Calculated properties

Q: What does DFT-PBEsol give for Co substituting for Ag (site 1 of 2) in BeAg2SiSe4 in I-4 (1 in 10)?
A: The energy of substitution is 1.2 eV.

Q: What does DFT-PBEsol give for a (110) film of Sr2MgAu (about 8 Å thick (on the ordered crystal's own axes), with Pt for the outermost Au) (remark: doubtful)?
A: The electronic DOS in a window of about ±0.2 eV centered on the Fermi energy is 0.707 states/eV per atom.

Task: estimate the HISS result for CaMg11Pd in C2/m.
Answer: electronic DOS in a window of about ±0.4 eV centered on the Fermi energy 0.403 states/eV per atom

Task: estimate the HSE03 result for the (110) surface plane of Ni₂Ge₃O₈ in C2/m, No. 12 (film thickness 14.6 Å).
Answer: CBM depth below vacuum 4.2 eV

Q: What does rev-vdW-DF2 give for the (110) surface plane of Mo-Co-Al compound MoCo₂Al in P4/mmm, No. 123 (film thickness 9.5 Å)?
A: The electronic DOS in a window of about ±0.2 eV centered on the Fermi energy is 0.918 states/eV per atom.

Q: What does PBEsol+D3(BJ) give for the (110) surface plane of Ca-Mg-Au-In compound CaMgAuIn in C2/m, No. 12 (film thickness 12.4 Å)?
A: The vacuum work function is 3.9 eV.

Q: What does MACE-MPA-0 (machine-learned potential) give for Mg₆Si₂SO in C2/m, No. 12?
A: The formation enthalpy is -0.7 eV atom⁻¹.

Task: estimate the DFT-r2SCAN result for a neutral Fe vacancy (6-fold site) in Y3Fe8Ni in R-3m (36-atom cell, from the pure elements).
Answer: defect formation enthalpy ΔHf 1.6 eV

Task: estimate the DFT-HSE06 result for V₂OH₂F₂ in C2/c, No. 15.
Answer: net magnetic moment μ 0.6 μB per atom

Q: What does r2SCAN+SOC give for Mg2Sc2Pd3Pt9 in I4/mmm (remark: doubtful: it includes the strain energy of another functional's geometry)?
A: The formation enthalpy is -0.8 eV atom⁻¹.

Q: What does DFT-r2SCAN give for the Ti-Rh-Pt-Pd compound TiRhPtPd in P-1, No. 2?
A: The electronic DOS in a window of about ±0.4 eV centered on the Fermi energy is 0.619 states/eV per atom, the polycrystalline shear modulus in the Voigt-Reuss-Hill approximation is 114.0 GPa, the VRH-averaged elastic modulus E is 294.6 GPa, the ν (Hill average) is 0.293, the polycrystalline P-wave velocity is 5.489 km/s and the polycrystalline shear wave velocity is 2.971 km/s.

Q: What does rMS-RPBEl give for the (100) surface plane of niobium molybdenum oxide (NbMoO₄) in I-4m2, No. 119 (film thickness 7.9 Å) (remark: doubtful: it includes the strain energy of another functional's geometry)?
A: The surface formation energy is 0.9 J/m².

Task: estimate the SevenNet-l3i5+D3(BJ) (machine-learned potential) result for Cu4La3SbO4S2Se2 in I4mm.
Answer: polycrystalline shear modulus in the Voigt-Reuss-Hill approximation 38.42 GPa, VRH-averaged elastic modulus E 100.3 GPa, frequency of the highest optical mode at Γ in the computed cell 538.2 cm^-1, formation energy referenced to the P4mm phases of Cu₂Sb₂O₂SSe and Cu₂La₂O₂SSe -17.02 meV atom⁻¹, ν (Hill average) 0.306 and polycrystalline P-wave velocity 4.517 km/s

Q: What does HSE12 give for an O substitutional on N (O_N) in Ti₄MoC₄N in R-3m, No. 166 (1/4 substitution)?
A: The electronic DOS in a window of about ±0.4 eV centered on the Fermi energy is 0.253 states/eV per atom.

Task: estimate the HLE17 result for a Bi substitutional on Ca (Bi_Ca) in calcium tungsten oxide (CaWO₄) in I4₁/a, No. 88 (Bi doping level: 25%).
Answer: calculated maximum gap around the Fermi energy 3.448 eV and calculated HOMO-LUMO gap 0.000 eV

Task: estimate the DFT-r2SCAN result for molybdenum cobalt germanide (MoCoGe₄) in Pmc2₁, No. 26.
Answer: electronic DOS in a window of about ±0.4 eV centered on the Fermi energy 0.382 states/eV per atom

Experiment gives Cr23C6 (Fm-3m) a formation enthalpy of -327 kJ/mol, or -0.117 eV/atom (298 K).
Q: What does DFT-PBEsol give for Cr23C6 in Fm-3m?
A: The formation enthalpy is -0.1 eV atom⁻¹.

Task: estimate the DFT-r2SCAN result for the (010) surface plane of ordered Ba₀.₅Ca₀.₅O in Pnma, No. 62 (film thickness 5.5 Å).
Answer: ionization energy 2.6 eV

In the lab, ZnIn2S4 (hexagonal layered, P63mc) shows a band gap of 2.88 eV (few layers, 20 layers, optical absorption).
Q: What does HSE06+D3(BJ) give for a 2D slab of zinc indium sulfide (ZnIn₂S₄) in R3m, No. 160 (number of layers: 2) (remark: doubtful: the k-points may have missed a band edge, or a crossing of bands)?
A: The calculated bandgap is 0.2 eV.

Task: estimate the r2SCAN+D3(BJ)-ATM result for the neutral N self-interstitial (Nᵢ) in Zr₆NO₂ in Pnnm, No. 58 (36 atoms per supercell).
Answer: electronic DOS in a window of about ±0.4 eV centered on the Fermi energy 0.494 states/eV per atom

Task: estimate the DFT-r2SCAN result for the (10-10) surface plane of Ba-Sr-Ag compound BaSr₂Ag₆ in P6/mmm, No. 191 (film thickness 7.1 Å).
Answer: electronic DOS in a window of about ±0.2 eV centered on the Fermi energy 0.350 states/eV per atom

Task: estimate the r2SCAN+D3(BJ) result for a neutral Ga vacancy (site 1 of 4) in Ga2AlN3 in Pm (48-atom cell).
Answer: total spin moment per cell 3 Bohr magnetons and largest on-site spin moment 0.608 Bohr magnetons

In the lab, CdSe (hexagonal, P63mc) shows an electron affinity of 4.95 eV.
Q: What does HSEsol give for the (001) surface of CdSe in P42/mnm (10.8 Å film)?
A: The CBM depth below vacuum is 4.2 eV.

Q: What does DFT-HSE06 give for Sn₃Si₂CGe₄ in C2, No. 5 (remark: doubtful: it includes the strain energy of another functional's geometry)?
A: The formation energy referenced to the I-4 phases of Si₅CGe₄ and Sn₅CGe₄ is 13.86 meV atom⁻¹.